First-principles data

| formula | symmetry | system | functional | remark | result | measured |
|---|---|---|---|---|---|---|
| intermetallic TiIrPdCu(110) slab | F-43m | 6.4 Å film | r2SCAN | - | surface energy 2.04 J/m² | - |
| Cu3Au-type Pt3Sn | - | - | PBEsol | - | density of states within about 0.2 eV of the Fermi level 0.309 states/eV per atom; mean Fermi velocity 3.112 10⁵ m/s | - |
| Lu2O2Se(11-20) slab | P6_3/mmc | 5.6 Å film | vdW-DF-cx | doubtful: it includes the strain energy of another functional's geometry | surface energy 1.36 J/m² | - |
| Mn4Fe3RuNi4Ga4 | P-43m | - | PBEsol | - | volume 11.7 Å³ per atom | - |
| intermetallic Pd7Ni5 | C2/m | - | SOGGA | - | theoretical band gap 0.00 eV | - |
| Ca6Mg2N (calcium magnesium nitride) | Fm-3m | (111) facet, 11.8 Å film | PBEsol | - | surface energy 0.59 J/m² | - |
| half-Heusler ScNiBi(110) slab | F-43m | 10.9 Å film | HLE16 | - | electron affinity 4.10 eV | - |
| intermetallic Mo5Ir4Rh | P4/mmm | - | PBEsol+DMFT | - | largest lasting moment of a d shell in the paramagnet 0.100 μB; largest instantaneous moment of a d shell 1.766 μB; mass enhancement of the quasiparticles 1.085 | - |
| intermetallic Fe2PtNi5 | R3m | Ru incorporated on the Fe sublattice (RuFe) (next to 6 Fe and 6 Ni), 25% Ru | r2SCAN | - | density of states within about 0.4 eV of the Fermi level 1.038 states/eV per atom; spin polarisation near the Fermi level -59.52 %; net spin moment of the cell 16.64 μB; largest spin moment on one atom 3.044 μB | - |
| intermetallic Mg2YAg | F-43m | neutral Y on the Mg site (YMg) (next to 4 Mg and 4 Y), 32-atom cell | r2SCAN+SOC | - | density of states within about 0.4 eV of the Fermi level 0.490 states/eV per atom | - |
| Te | C2 | - | LDA | - | shear modulus (Hill average) 23.45 GPa; Young's modulus (Hill average) 58.60 GPa; Poisson's ratio (Hill average) 0.250; longitudinal speed of sound in a polycrystal 3.264 km/s; transverse speed of sound in a polycrystal 1.885 km/s; elastic Debye temperature 196.0 K | Te (P3121): Young's modulus 41 GPa, longitudinal speed of sound 2610 m/s, or 2.61 km/s, Debye temperature 153 K (low temperature limit); Te (P3221): transverse speed of sound 1.41 km/s (polycrystal, 98% dense, ultrasonic pulse-echo); Te (hexagonal, P3121): Poisson's ratio 0.33; Te (trigonal, P3121): shear modulus 16 GPa |
| t-HfO2 | - | W incorporated on the Hf sublattice (WHf), 12.5% W | r2SCAN | - | theoretical gap between filled and empty levels 1.738 eV | - |
| Zr2Ti2C3N(11-20) slab | R-3m | 7.9 Å film | PBEsol | - | surface energy 3.16 J/m² | - |
| CaScSe2 (calcium scandium selenide) | P4/nmm | (100) facet, 9.9 Å film | r2SCAN | doubtful | density of states within about 0.2 eV of the Fermi level 0.613 states/eV per atom | - |
| Ti4NbAl5 | Cm | neutral Nb interstitial, 30-atom cell, from the pure elements | PBEsol | doubtful: a label or description may not fit the structure that was computed | formation energy 2.44 eV | - |
| Pb3Sn2Se2Te3(100) slab | C2/m | 12.8 Å film | LDA | doubtful: it includes the strain energy of another functional's geometry | surface energy 0.58 J/m² | - |
| ZrCo3B2 (zirconium cobalt boride) | R-3m | W incorporated on the Zr sublattice (WZr) (site 1 of 2), 1 in 6 | optB88-vdW | doubtful: it includes the strain energy of another functional's geometry | substitution energy 1.29 eV | - |
| Ga2Te5 | C2/m | - | r2SCAN+D3(BJ) | - | mean electron effective mass 0.42 electron masses | - |
| intermetallic Y2IrPd3Ga4 | P-4m2 | Zn incorporated on the Ga sublattice (ZnGa) (site 2 of 3), 1 in 12 | r2SCAN | - | lattice constant a 4.160 Å; lattice constant c 10.47 Å; mean distance from the doped site to its 4 nearest neighbours 2.532 Å; change in volume per atom -0.065 % | - |
| CdHg3Zn2S6 | P3m1 | substitutional B impurity at the Zn site (site 2 of 2), substitution level 1/6 | r2SCAN+D4 | doubtful | substitution energy 3.27 eV | - |
| Ca2NbNi3As4 (calcium niobium nickel arsenide) | P-4m2 | neutral vacant Ni site (VNi) (4-fold site), 30-atom cell | HSE06 | - | density of states within about 0.4 eV of the Fermi level 0.366 states/eV per atom | - |
| Na2Cu2ZrS4 | C2/m | (001) surface, 6.5 Å film | PBEsol | - | electron affinity 2.56 eV | - |
| Ga4TeSeS2 | - | freestanding sheet | HSE06 | doubtful: it includes the strain energy of another functional's geometry | energy of mixing from Ga2SeS and Ga2TeS as such sheets 8.438 meV/atom | - |
| BeZn2S3 (beryllium zinc sulfide) | Imm2 | - | PBEsol | - | bulk modulus 84 GPa | - |